Formula & Space group & Case & Theory & Remark & Result & measured \\
\hline
Ag3AsS4 & Pmn21 & - & RS-DDH & doubtful & calculated width of the largest electronic gap close to E$_F$ 1.488 eV & - \\
orthorhombic MgCd$_2$Hg$_2$S$_5$ & Imm2 & neutral missing Hg atom (site 2 of 2), 30-atom supercell & r2SCAN+D4 & doubtful: the moment doesn't fit the electron count, so bands are partly filled on this k-mesh & calculated width of the largest electronic gap close to E$_F$ 1.198 eV; calculated HOMO-LUMO gap 0.000 eV & - \\
orthorhombic In$_4$Al$_2$P$_3$As$_3$ & Pmm2 & Sn-for-P substitution (site 2 of 3), 1 out of 6 & hybrid DFT (HSE06) & - & calculated width of the largest electronic gap close to E$_F$ 0.743 eV; calculated HOMO-LUMO gap 0.000 eV & - \\
FrSbO3 & P-1 & - & DFT-PBEsol & - & calculated width of the largest electronic gap close to E$_F$ 2.555 eV; calculated HOMO-LUMO gap 2.555 eV & - \\
Cs4Fe2O5 & C2/c & Ge substituting for Fe, 1 in 8 & HISS & not the ground state; doubtful & calculated width of the largest electronic gap close to E$_F$ 2.399 eV & - \\
Mg2PdO4 & Imma & - & vdW-DF-C09 & - & calculated width of the largest electronic gap close to E$_F$ 0.590 eV; calculated HOMO-LUMO gap 0.590 eV & - \\
orthorhombic silver thiophosphate (Ag$_3$PS$_4$) & Pmn2$_1$ & Ga-for-Ag substitution (site 1 of 2), 1 out of 12 & hybrid DFT (HSE06) & - & calculated width of the largest electronic gap close to E$_F$ 2.597 eV; calculated HOMO-LUMO gap 2.597 eV & undoped Ag3PS4 (Pmn21): optical gap = 2.43 eV (at room temperature, by diffuse reflectance) \\
orthorhombic strontium orthogermanate (Sr$_2$GeO$_4$) & Ama2 & Y-for-Sr substitution (15-fold site), 1 out of 8 & B3LYP & - & calculated width of the largest electronic gap close to E$_F$ 2.501 eV; calculated HOMO-LUMO gap 1.865 eV; total spin moment m$_s$ of the cell 1 μ_B; maximum site-projected spin moment 0.216 μ_B & - \\
monoclinic K$_2$Hg$_2$SO$_3$Cl$_4$ & P2$_1$/m & - & SCAN+rVV10 & - & calculated width of the largest electronic gap close to E$_F$ 2.735 eV; calculated HOMO-LUMO gap 2.735 eV & - \\
LaSAt & R-3m & neutral At vacancy, 24-atom cell & rVV10 & doubtful: the moment doesn't fit the electron count, so bands are partly filled on this k-mesh & calculated width of the largest electronic gap close to E$_F$ 2.077 eV; calculated HOMO-LUMO gap 0.000 eV & - \\
perovskite YGaO$_3$ & Pnma & Hf-for-Y substitution, 12.5% Hf doping & optB86b-vdW & - & calculated width of the largest electronic gap close to E$_F$ 3.806 eV; calculated HOMO-LUMO gap 0.000 eV & - \\
trigonal HfZr$_3$S$_7$Se & P3m1 & Nb-for-Zr substitution (site 1 of 3), 1 out of 9 & HSE06+D3(BJ) & doubtful & calculated width of the largest electronic gap close to E$_F$ 0.388 eV; total spin moment m$_s$ of the cell 0.500 μ_B; maximum site-projected spin moment 0.290 μ_B & - \\
tetragonal cadmium indate (CdIn$_2$O$_4$) & I4$_1$/amd & Ti-for-Cd substitution, 1 out of 4 & hybrid DFT (HSE06) & - & calculated width of the largest electronic gap close to E$_F$ 2.204 eV; calculated HOMO-LUMO gap 0.000 eV & - \\
Bi2OS2 & Cmc21 & - & hybrid DFT (HSE06) & - & calculated width of the largest electronic gap close to E$_F$ 2.047 eV; calculated HOMO-LUMO gap 2.047 eV & Bi2OS2 (P4/nmm): optical gap = 0.99 eV (from a Tauc plot that assumes a direct transition, at an unstated temperature, by diffuse reflectance, on a powder) \\
rhombohedral Ca$_3$MnNiO$_6$ & R$\bar{3}$c & - & hybrid DFT (HSE06) & not the ground state & calculated width of the largest electronic gap close to E$_F$ 4.133 eV; calculated HOMO-LUMO gap 4.133 eV; maximum site-projected spin moment 2.718 μ_B & ordered moment = 2.2 μB (for Mn, neutron powder diffraction) \\
trigonal Zr$_2$Sn$_3$S$_{10}$ & P$\bar{3}$m1 & - & DFT (LDA) & - & calculated width of the largest electronic gap close to E$_F$ 0.838 eV; calculated HOMO-LUMO gap 0.838 eV & - \\
rhombohedral Cd$_6$ZnS$_4$Se$_3$ & R3m & P-for-S substitution (site 3 of 4), 1 out of 12 & DFT-PBEsol & doubtful: it relaxed to a cell whose proportions differ from the given one's by over 8% & calculated width of the largest electronic gap close to E$_F$ 0.507 eV; calculated HOMO-LUMO gap 0.000 eV & - \\
tetragonal Pb$_4$SSe$_2$Te & P4/mmm & - & hybrid DFT (HSE06) & - & calculated width of the largest electronic gap close to E$_F$ 0.516 eV; calculated HOMO-LUMO gap 0.516 eV & - \\
tetragonal BaSr$_2$AlO$_4$F & I4/mcm & Ge-for-Al substitution, 1 out of 4 & DFT (r2SCAN) & - & calculated width of the largest electronic gap close to E$_F$ 3.415 eV; calculated HOMO-LUMO gap 0.503 eV & - \\
monoclinic CaGa$_4$O$_7$ & C2/c & Rh-for-Ga substitution (site 2 of 2), 1 out of 8 & DFT-PBEsol & - & calculated width of the largest electronic gap close to E$_F$ 1.151 eV; calculated HOMO-LUMO gap 0.510 eV & - \\
wurtzite-stannite Cu$_2$HgSiSe$_4$ & - & Te-for-Hg substitution, 1 out of 4 & HSE12 & - & calculated width of the largest electronic gap close to E$_F$ 0.773 eV; calculated HOMO-LUMO gap 0.773 eV; total spin moment m$_s$ of the cell 2 μ_B; maximum site-projected spin moment 0.601 μ_B & - \\
tetragonal Cs$_3$RbBr$_4$ & I4/mmm & neutral native Br interstitial, 32-atom supercell & DD-RSH-CAM & doubtful & calculated width of the largest electronic gap close to E$_F$ 4.102 eV & - \\
tetragonal Zr$_3$Pt$_4$Sb$_4$ & I$\bar{4}$2m & neutral antisite Zr on the Sb sublattice (4-fold site), 33-atom supercell & DFT-PBEsol & - & calculated width of the largest electronic gap close to E$_F$ 0.522 eV; calculated HOMO-LUMO gap 0.000 eV & - \\
rhombohedral Lu$_2$C$_3$N$_6$ & R32 & P-for-N substitution, 1 out of 24 & hybrid DFT (HSE06) & - & calculated width of the largest electronic gap close to E$_F$ 4.053 eV; calculated HOMO-LUMO gap 4.053 eV & - \\